First-principles data

Task: estimate the HSEsol result for α-cristobalite SiO2 (P43212) (at 5 GPa).
Answer: calculated Eg (direct) 7.551 eV
When SiO2 (P42/mnm) at ambient pressure is measured, the optical gap is 8.75 eV (single crystal, 290 K, optical absorption threshold).

Task: estimate the GLLB-SC result for monoclinic GeSi5 (C2/m, no. 12) (-1% uniaxial deformation along [010]).
Answer: calculated Eg (direct) 1.074 eV

Q: What does revPBE give for Sc5SbSe4Te5 (Cm)?
A: The calculated Eg (direct) is 0.404 eV.

Task: estimate the WC result for monoclinic Zn2Be3Mg3S8 (C2/m, no. 12) (4 GPa).
Answer: calculated Eg (direct) 1.355 eV

Task: estimate the HSE06@PBE result for orthorhombic ordered Ga0.8Al0.2P (Imm2, no. 44) (-1% (010) biaxial strain).
Answer: calculated Eg (direct) 2.286 eV

Q: What does DFT (LDA) give for orthorhombic CuAgS (Cmcm, no. 63) (remark: doubtful: it relaxed to a cell whose proportions differ from the given one's by over 8%)?
A: The calculated Eg (direct) is 0.929 eV.
When CuAgS (room-temperature orthorhombic (beta), Cmc21) is measured, the band gap is 0.9 eV (optical diffuse reflectance).

Q: What does PBE0@PBE give for monoclinic AlY2BN4 (Cm, no. 8) (2.5 GPa)?
A: The calculated Eg (direct) is 4.074 eV.

Task: estimate the HSE06@PBE result for W2Mo2STe7 (Pm).
Answer: calculated Eg (direct) 1.253 eV

Q: What does optB88-vdW give for YGaN2 (R-3m) (on the lattice of ScGaN2)?
A: The calculated Eg (direct) is 2.508 eV.

Q: What does DFT-PBE give for tetragonal ordered ZnSe0.25Te0.75 (P-4m2, no. 115)?
A: The calculated Eg (direct) is 1.162 eV.

Task: estimate the HSE06@PBE result for baddeleyite (ZrO2) (-1% (010) biaxial strain).
Answer: calculated Eg (direct) 5.591 eV
Experiment gives unstrained ZrO2 (monoclinic, P21/c) a smallest direct gap of 5.3 eV (electron energy loss spectroscopy).

Q: What does DFT-HSE06 give for trigonal ordered Na0.5Li0.5Te0.25Se0.75 (P3m1, no. 156) (0.5 GPa)?
A: The calculated Eg (direct) is 0.883 eV.

Q: What does DFT-PBEsol give for B1 PbSe?
A: The calculated Eg (direct) is 0.289 eV.
In the lab, PbSe (Fm-3m) shows a smallest direct gap of 0.29 eV (rocksalt, 300 K).

Q: What does HSE06@PBE give for rhombohedral LaCsS2 (R-3m, no. 166)?
A: The calculated Eg (direct) is 3.665 eV.

Task: estimate the r2SCAN0 result for rhombohedral MgPbS2 (R-3m, no. 166).
Answer: calculated Eg (direct) 2.919 eV

Task: estimate the vdW-DF-C09 result for monoclinic In3B4N7 (Cm, no. 8) (2 GPa).
Answer: calculated Eg (direct) 2.367 eV